With r2SCAN meta-GGA, we obtain for HfPd₂In [P4/mmm, No. 123] (+1.5% uniaxial strain along [100]) a c-axis length of 6.365 Å, a crystal density of 11.57 g/cc, a mean nearest-neighbor separation of 2.834 Å, a shortest In–X distance (X in the first shell) of 2.948 Å, a longest In–X distance (X = first-shell neighbor) of 3.417 Å and an average strain perpendicular to the loading direction of -0.596 %. With r2SCAN meta-GGA, we obtain for VCoNiSi3 [R3m] (+1.5% uniaxial strain along [1-100]) a c-axis length of 18.82 Å, a crystal density of 5.361 g/cc, a mean nearest-neighbor separation of 2.319 Å, a shortest Si–X distance (X in the first shell) of 2.314 Å, a longest Si–X distance (X = first-shell neighbor) of 2.695 Å and an average strain perpendicular to the loading direction of -0.365 %. Calculations on Sr2MgPd4Sb3 [P-4m2] (+3.6% biaxial strain in the (100) plane) with r2SCAN meta-GGA yield a c-axis length of 11.21 Å, a crystal density of 6.919 g/cc, a mean nearest-neighbor separation of 2.836 Å, a shortest Pd–X distance (X in the first shell) of 2.683 Å, a longest Pd–X distance (X = first-shell neighbor) of 2.781 Å and a relative change in the (100) interplanar spacing of -2.925 %. Calculations on Ta₂WCo₉ [R3m, No. 160] (+1.5% biaxial strain in the (10-10) plane) with r2SCAN meta-GGA yield a c-axis length of 18.78 Å, a crystal density of 12.68 g/cc, a mean nearest-neighbor separation of 2.463 Å, a shortest Ta–X distance (X in the first shell) of 2.532 Å, a longest Ta–X distance (X = first-shell neighbor) of 2.624 Å and a relative change in the (101̄0) interplanar spacing of -1.054 %. Calculations on BaTi2TlO6 [Cm] with r2SCAN meta-GGA (remark: doubtful) yield a c-axis length of 6.433 Å and an average of the 6 shortest interatomic distances from the Tl site of 2.665 Å. Calculations on FeCo₈ [I4/mmm, No. 139] (-1.6% uniaxial strain along [100]) with DFT (PBEsol) yield a c-axis length of 3.501 Å, a crystal density of 9.341 g/cc, a mean nearest-neighbor separation of 2.407 Å, a shortest Co–X distance (X in the first shell) of 2.391 Å, a longest Co–X distance (X = first-shell neighbor) of 2.497 Å and an average strain perpendicular to the loading direction of 0.474 %. With HSE06 hybrid DFT, we obtain for Rb₄HfSe₄ [I4̄2m, No. 121] (+0.75% biaxial strain in the (001) plane) (remark: doubtful: two programs disagree under PBEsol) a c-axis length of 13.88 Å. With r2SCAN meta-GGA, we obtain for ZnP2 [R3m] (-1% biaxial strain in the (11-20) plane) a c-axis length of 14.77 Å, a crystal density of 4.491 g/cc, a mean nearest-neighbor separation of 2.408 Å, a shortest Zn–X distance (X in the first shell) of 2.580 Å, a longest Zn–X distance (X = first-shell neighbor) of 2.677 Å and a relative change in the (112̄0) interplanar spacing of 0.867 %. In experiments on unstrained ZnP2 (phase not stated), the density is 3.51 g/cm³. Calculations on C₂₄H₁₈N₆ [P1̄, No. 2] (at 0.5 GPa) with r²SCAN+D3(BJ) (remark: doubtful: two programs disagree under rVV10) yield a c-axis length of 9.362 Å. Measurements on C24H18N6 (P-1) find a = 6.899, b = 8.655, c = 9.67 Å (single crystal, 298 K, single-crystal X-ray diffraction, on the paper's own axes). Calculations on Co4Ga3Sn [P4/mmm] (+0.75% uniaxial strain along [100]) with r2SCAN meta-GGA yield a c-axis length of 12.06 Å, a crystal density of 9.435 g/cc, a mean nearest-neighbor separation of 2.498 Å, a shortest Sn–X distance (X in the first shell) of 2.693 Å, a longest Sn–X distance (X = first-shell neighbor) of 3.184 Å and an average strain perpendicular to the loading direction of -0.236 %. With r2SCAN meta-GGA, we obtain for Ni₅GaP [P4/mmm, No. 123] (+1.6% biaxial strain in the (100) plane) a c-axis length of 6.258 Å, a crystal density of 8.180 g/cc, a mean nearest-neighbor separation of 2.306 Å, a shortest P–X distance (X in the first shell) of 2.204 Å, a longest P–X distance (X = first-shell neighbor) of 2.243 Å and a relative change in the (100) interplanar spacing of -1.587 %. With r2SCAN meta-GGA, we obtain for Ba5AuZn4 [P4/mmm] (-0.75% uniaxial strain along [100]) a c-axis length of 20.59 Å, a crystal density of 5.713 g/cc, a mean nearest-neighbor separation of 3.495 Å, a shortest Au–X distance (X in the first shell) of 3.464 Å, a longest Au–X distance (X = first-shell neighbor) of 3.464 Å and an average strain perpendicular to the loading direction of 0.188 %. With r2SCAN meta-GGA, we obtain for Sc₂SiSe [R3̄m, No. 166] (+1.5% uniaxial strain along [11-20]) a c-axis length of 19.27 Å, a crystal density of 3.920 g/cc, a mean nearest-neighbor separation of 2.718 Å, a shortest Sc–X distance (X in the first shell) of 2.692 Å, a longest Sc–X distance (X = first-shell neighbor) of 2.815 Å and an average strain perpendicular to the loading direction of -0.400 %. Calculations on copper aluminum sulfide [Fdd2, No. 43] with r2SCAN meta-GGA yield a c-axis length of 10.47 Å, a crystal density of 3.503 g/cc and a mean nearest-neighbor separation of 2.271 Å. Measurements on CuAlS2 (I-42d) find a density of 3.45 g/cm³. Calculations on SeO2 [Pmc21] (+1% biaxial strain in the (010) plane) with HSE06+D3 (remark: doubtful: two programs disagree under rev-vdW-DF2) yield a c-axis length of 7.881 Å. Calculations on Ca2Cu2ZnO2S2 [I4/mmm] (+3% biaxial strain in the (100) plane) with r2SCAN meta-GGA yield a c-axis length of 17.59 Å, a crystal density of 4.485 g/cc, a mean nearest-neighbor separation of 2.257 Å, a shortest O–X distance (X in the first shell) of 1.923 Å, a longest O–X distance (X = first-shell neighbor) of 2.018 Å and a relative change in the (100) interplanar spacing of -1.867 %.